DFT results

barium scandium tantalum oxide (Ba₂ScTaO₆) [Pmm2, No. 25] | GGA-PBEsol (remark: doubtful) | lowest optical phonon at the zone centre (negative if imaginary) -41.64 cm⁻¹ | mean electronic relative permittivity 5.138 | long-wavelength refractive index (mean over directions) 2.267
YMnFeSi2 [F222], at 12 GPa | r²SCAN | net moment 0.62 μB per atom
C₁₀H₂₄P₂O₄ [C2/m, No. 12] | DFT-LDA | mean electron mass 1.96 electron masses
4H-ZnS [P63mc] | HSE | volume 20.0 Å³ per atom [experiment: volume 19.81 Å³/atom (4-layer polytype, diffraction)]
PbCdSeTe [P4̄m2, No. 115] | r²SCAN | mean electron mass 0.29 electron masses
Hf-Ru-Ni compound Hf₃Ru₂Ni [P4/mmm, No. 123] | HSE | density of states within about 0.4 eV of the Fermi level 0.500 states/eV per atom
calcium lead chloride (CaPbCl₄) [C2/m, No. 12] | r2SCAN+rVV10 | mean electron mass 0.95 electron masses
Ni-Ru-Cu compound NiRuCu₃ [Imm2, No. 44] | r2SCAN+rVV10 (remark: doubtful: it includes the strain energy of another functional's geometry) | energy of formation 0.15 eV per atom